Simulation summary

monoclinic Ga2S3 (space group Cc), Ta-for-Ga substitution (Ta_Ga) (site 2 of 2), 1-in-12 replacement | mBEEF | total spin moment ms of the cell 2 μ_B | highest spin moment of any atom 1.165 μ_B
La4H8Br3Cl (space group Pm) | r2SCAN+D3(BJ) | atomic volume 18 Å3/atom
Hf3SnO8 (space group C2/m) | r2SCAN meta-GGA | calculated widest gap in the density of states around EF 3.421 eV | calculated energy of the lowest unoccupied state relative to the highest occupied state 3.421 eV
LaAuS2 (space group Pc), neutral S vacancy defect (Vac_S) (next to 2 Au), supercell of 32 atoms | evGW0@r2SCAN | calculated widest gap in the density of states around EF 3.085 eV | calculated energy of the lowest unoccupied state relative to the highest occupied state 3.085 eV
α-P3N5 (space group C2/c), As substituting for N (site 2 of 3), 1 in 20 | MACE-MPA-0 (machine-learned potential) | ΔE_sub 3.3 eV
TaPt4Se7Te3 (space group P3m1), P-for-Se substitution (P_Se) (site 5 of 7), 1-in-21 replacement | DFT (PBEsol) | density of states within about 0.4 eV of the Fermi energy 0.366 states/eV per atom
Pd2In (space group Pnma), (100) facet, 5.6-Å-thick slab | WC (remark: doubtful) | density of states within about 0.2 eV of the Fermi energy 0.543 states/eV per atom
Nb3WAl2C2 (space group P3m1), neutral W self-interstitial (W_i), supercell of 32 atoms | HSE06 hybrid DFT | density of states within about 0.4 eV of the Fermi energy 0.332 states/eV per atom
orthorhombic CuGeO3 (space group Pmma) | rVV10 (remark: not the ground state) | unit cell dimension a 8.329 Å | b-axis lattice constant 2.998 Å | cell length c 4.944 Å | calculated density 4.955 g/cm³ | average distance from each atom to its closest neighbor 1.825 Å | average interlayer spacing 4.944 Å [experiment: a = 4.796, b = 8.466, c = 2.94 Å (orthorhombic, paramagnetic undimerized, 295 K, Pbmm setting, X-ray and neutron powder diffraction, on the paper's own axes), density = 5.11 g/cm³]
CaCu5-type YCo5, Ni-for-Co substitution (Ni_Co) (6-fold site), x_Ni = 3.33% | DFT (PBEsol) | density of states within about 0.4 eV of the Fermi energy 1.445 states/eV per atom | spin polarization P close to the Fermi level -65.71 % | total spin moment ms of the cell 39.87 μ_B | highest spin moment of any atom 1.469 μ_B
1T-NbS2 (space group P-3m1), Ni-for-Nb substitution (Ni_Nb), 1-in-9 replacement | MACE-MPA-0 (machine-learned potential) (remark: doubtful: it includes the strain energy of another functional's geometry) | ΔE_sub 3.0 eV
TiSe2 (space group R-3m), 2D form, N = 3 layers | rVV10 | cleavage energy 0.4 J m⁻²
Rh5NiIn6 (space group P2/m), (001) surface, 20.5 Å film | r2SCAN meta-GGA | average distance from each atom to its closest neighbor 2.722 Å | distance between the top and bottom atomic planes of the slab 18.61 Å | min. internuclear distance 2.630 Å
Sc2InAl2N5 (space group Imm2) | optPBE-vdW (remark: doubtful: it includes the strain energy of another functional's geometry) | formation energy -1.2 eV/atom
InAl3B2P6 (space group P3m1), neutral P vacancy defect (Vac_P) (site 6 of 6), supercell of 36 atoms | DFT (PBEsol) | total spin moment ms of the cell 1.001 μ_B | highest spin moment of any atom 0.110 μ_B
V2Sn3Se10 (space group C2/m), 2D form, thickness 1 layer | r2SCAN+D3(BJ) | formation energy -0.4 eV/atom
Co8N (space group Fm-3m), C-for-N substitution (C_N), 1-in-4 replacement | r2SCAN meta-GGA | unit cell dimension a 7.173 Å | average of the 6 shortest interatomic distances from the doping site 1.877 Å | change in average atomic volume 0.007 %
Sc4ZrZn (space group P4/mmm), (110) facet, 4.5-Å-thick slab | PET-MAD-S 1.6 (machine-learned potential) | surface energy per unit area 1.2 J m⁻²
PtPd6Ag (space group P4/mmm) | r2SCAN meta-GGA | density of states within about 0.4 eV of the Fermi energy 1.437 states/eV per atom
Ba2CuO2F2 (space group I4/mmm), neutral F vacancy defect (Vac_F), 35-atom supercell, referenced to the pure elements | r2SCAN meta-GGA | E_form 5.4 eV
quartz-type GeO2, vanadium-for-Ge substitution, 1-in-9 replacement | HSE06 hybrid DFT | unit cell dimension a 5.108 Å | cell length c 5.692 Å | average of the 4 shortest interatomic distances from the doping site 1.772 Å | change in average atomic volume 2.065 %
Zr2V3Ir (space group P6_3/mmc) | PBEsol+DMFT | calculated band gap Eg 0.0 eV
ZrAu2 (space group I4/mmm), (110) facet, 10.0-Å-thick slab | DFT-LDA (remark: doubtful: it includes the strain energy of another functional's geometry) | surface energy per unit area 1.7 J m⁻²
Ti5CrRh4 (space group P4/mmm), (110) surface, 4.2 Å film | r2SCAN meta-GGA | surface energy per unit area 2.1 J m⁻²